{"compound": "Zn2CdO3", "space_group": "P63mc", "method": "HSE06@PBE", "calculated widest gap near the Fermi level [eV]": 1.656, "calculated gap between filled and empty levels [eV]": 1.656}
{"compound": "In5P4As", "space_group": "R3m", "method": "DFT (PBE)", "calculated widest gap near the Fermi level [eV]": 0.461, "calculated gap between filled and empty levels [eV]": 0.461}
{"compound": "AlGaO3", "space_group": "R3", "method": "HSE06@PBE", "calculated widest gap near the Fermi level [eV]": 5.700, "calculated gap between filled and empty levels [eV]": 5.700, "measured": "AlGaO3 (alloy, R-3c): band gap = 6.45 eV (film, XPS energy-loss onset)"}
{"compound": "InGa3S4", "space_group": "P3m1", "method": "HSE06 hybrid DFT", "calculated widest gap near the Fermi level [eV]": 2.219, "calculated gap between filled and empty levels [eV]": 2.219}